Computed values

When HgZn6O7 [P63, no. 173] is calculated with r2SCAN+rVV10, the calculated lowest direct bandgap is 0.46 eV. We ran HSE06 on Gd4NiSi3O13 [P63, no. 173] and found that its calculated lowest direct bandgap is 5.08 eV. When BeGeO3 [P63cm, no. 185] is calculated with HSE06, the calculated lowest direct bandgap is 5.22 eV and the calculated band gap with SOC is 5.16 eV. We ran HSE06 on KAl4O2N3 [P-4m2, no. 115] and found that its calculated lowest direct bandgap is 5.24 eV. When CaZnGa4O8 [F-43m] is calculated with HSE06, the calculated lowest direct bandgap is 4.35 eV. When monoclinic LiVO3 [C2/c] is calculated with r2SCAN+U, the calculated lowest direct bandgap is 3.58 eV. Experiment gives it a band gap of 3.1 eV (powder, 295 K, diffuse reflectance). When CaHg2Cd2O4(OH)Cl [P63mc, no. 186] is calculated with HSE06+D3, the calculated lowest direct bandgap is 2.36 eV, the calculated band gap with SOC is 2.37 eV, the crystallographic density D_x is 6.72 g/cm3 and the energy relative to the most stable decomposition products is 23 meV per atom. When AgCdAlTe3 [Cm, no. 8] is calculated with HSE06, the calculated lowest direct bandgap is 1.34 eV and the calculated band gap with SOC is 1.21 eV.